Crystal & Space group & expt. & Functional & Rigidity modulus [GPa] & Elastic modulus [GPa] \\
\hline
BaPd$_{2}$Zn$_{2}$ & I4/mmm, #139 & - & r2SCAN+rVV10 & 21 & 58 \\
Sc$_{3}$Cu$_{4}$Ge$_{4}$ & Immm, #71 & - & r2SCAN+rVV10 & 74 & 185 \\
Nb2Se3 & P21/m & - & r2SCAN & 44 & 109 \\
Tm$_{7}$Ta$_{8}$VC$_{16}$ & P$\bar{1}$, #2 & - & r2SCAN & 176 & 421 \\
ZrSe2S & P21/m & - & r2SCAN+rVV10 & 23 & 59 \\
MgGeP$_{2}$ & I$\bar{4}$2d, #122 & - & r2SCAN & 35 & 91 \\
BaCrP2O7 & P-1 & - & r2SCAN+U & 25 & 66 \\
Pd$_{5}$HgSb & P4/mmm, #123 & - & r2SCAN & 41 & 111 \\
HfSiO4 & F-43m & HfSiO4 (I41/amd): Young's modulus = 297 GPa (powder, nanoindentation) & r2SCAN & 23 & 65 \\
V$_{2}$GdK$_{2}$RbO$_{8}$ & P$\bar{3}$m1, #164 & - & r2SCAN+U & 28 & 71 \\
Ir$_{2}$ZrSi & Pnma, #62 & - & r2SCAN & 94 & 250 \\
ZrNbTc & I4mm, #107 & - & r2SCAN & 80 & 208 \\
Na$_{2}$BSO$_{4}$F$_{3}$ & P$\bar{1}$, #2 & - & r2SCAN+rVV10 & 19 & 47 \\
Ca$_{2}$Nd$_{2}$FeNb$_{3}$O$_{14}$ & P2/c, #13 & - & r2SCAN & 93 & 236 \\
TiTaOs$_{2}$ & Fm$\bar{3}$m, #225 & - & r2SCAN & 123 & 324 \\
Si$_{2}$BAs & I$\bar{4}$2d, #122 & - & r2SCAN+rVV10 & 96 & 225 \\
Gd$_{2}$AlGe$_{6}$ & C2/m, #12 & - & r2SCAN & 45 & 114 \\
spinel CdGa$_{2}$O$_{4}$ & - & - & r2SCAN & 59 & 159 \\
pyrochlore Lu$_{2}$Mn$_{2}$O$_{7}$ & - & - & r2SCAN+U & 126 & 317 \\
Li5RhZn2 & R-3m & - & r2SCAN & 13 & 36 \\
Mn$_{5}$Co$_{2}$ & R$\bar{3}$m, #166 & - & r2SCAN & 53 & 138 \\
Tb3CoO6 & Cmc21 & - & r2SCAN & 59 & 157 \\
BaNiZn$_{2}$ & Cmcm, #63 & - & r2SCAN & 25 & 64 \\
AgBiBr$_{4}$ & P2/m, #10 & - & r2SCAN+rVV10 & 7 & 19 \\